Simulation summary

With PBE, we obtain for the HgCdTe₂(112̄0) surface (R3m) (9.4 Å film) a calculated direct band gap of 0.946 eV. Calculations on the (110) surface of SiO2 (I-4) (6.3 Å film) with HSE06@PBE yield a calculated direct band gap of 5.272 eV. Experimentally, bulk SiO2 (P42/mnm) has an optical gap of 8.75 eV (single crystal, 290 K, optical absorption threshold). With r²SCANh, we obtain for Mo₃W₂S₃Se₇ (Cm) a calculated direct band gap of 2.094 eV. Calculations on the MgCO₃(110) surface (Pnma) (9.4 Å film) with HSE06 yield a calculated direct band gap of 5.869 eV. Calculations on a freestanding sheet of Sn₃ZrSe₈ (P3̄m1) (2 layers) with HSE06 yield a calculated direct band gap of 0.929 eV. With HSE06@PBE, we obtain for the KRbS₃(100) surface (Cmc2₁) (14.7 Å film) a calculated direct band gap of 2.413 eV. Calculations on Cd₅Se₂Te₃ (I4̄m2) with PBEsol yield a calculated direct band gap of 0.443 eV. Calculations on the (010) surface of AgCuS (Cmcm) (10.1 Å film) with PBEsol yield a calculated direct band gap of 0.822 eV. As measured, bulk AgCuS (room-temperature orthorhombic (beta), Cmc21) has a band gap of 1.25 eV (powder, 300 K, diffuse reflectance).